Simulation summary

| compound | space group | system | method | remark | result | observed |
|---|---|---|---|---|---|---|
| Ti2CoSi2 | P4/mbm | (100) surface, 5.9 Å thick | r2SCAN | - | surface energy per unit area 2.44 J m-2 | - |
| PtMnGe | P-6m2 | - | TASK | - | density of states N(E) averaged over approximately EF ± 0.4 eV 0.339 states/eV per atom; near-EF spin polarization -8.65 %; maximum spin magnetic moment on a single atom 4.192 μ_B | - |
| Sr2PtH6 | Cmce | neutral H interstitial, 36-atom cell | MGGAC | doubtful | net magnetic moment of the simulation cell (spin only) 0.336 μ_B; maximum spin magnetic moment on a single atom 0.101 μ_B | - |
| GaLaOS2 | Pbcm | As_O, site fraction 1/8 | LDA | - | calculated maximum gap around the Fermi energy 1.487 eV; calculated HOMO-LUMO energy gap ΔEHL 0.224 eV | undoped GaLaOS2 (Pbcm): band gap 3.0 eV (diffuse reflectance) |
| InY2P | R-3m | - | LDA | - | density of states N(E) averaged over approximately EF ± 0.4 eV 0.526 states/eV per atom | - |
| ordered W0.5Mo0.5Pt | Pm | Ta_Mo (next to 2 Mo, 8 Pt and 2 W), site fraction 1/8 | PBEsol | - | density of states N(E) averaged over approximately EF ± 0.4 eV 0.771 states/eV per atom | - |
| InTi2N MAX phase | - | Mg_In, site fraction 1/8 | r2SCAN | - | density of states N(E) averaged over approximately EF ± 0.4 eV 0.500 states/eV per atom | - |
| OsHBr4Cl2 | P-1 | - | HSE06+D3 | - | mean nearest-neighbor distance dNN(Cl) 2.271 angstrom | - |
| PuO2 | Fm-3m | P_O, doped with 3.12% phosphorus | HSE06 | - | net magnetic moment of the simulation cell (spin only) 63 μ_B; maximum spin magnetic moment on a single atom 3.623 μ_B | - |
| Sc5InN6 | Pmmm | - | AM05 | - | calculated maximum gap around the Fermi energy 0.364 eV; calculated HOMO-LUMO energy gap ΔEHL 0.364 eV | - |
| CuCo7Nb3Ti | R3m | Li_Cu, site fraction 1/4 | HSE06 | - | energy of substitution 0.72 eV | - |
| NpAsSe | P4/nmm | V_As^0, supercell of 24 atoms | PBEsol | - | density of states N(E) averaged over approximately EF ± 0.4 eV 2.002 states/eV per atom; near-EF spin polarization 90.98 %; maximum spin magnetic moment on a single atom 3.405 μ_B | - |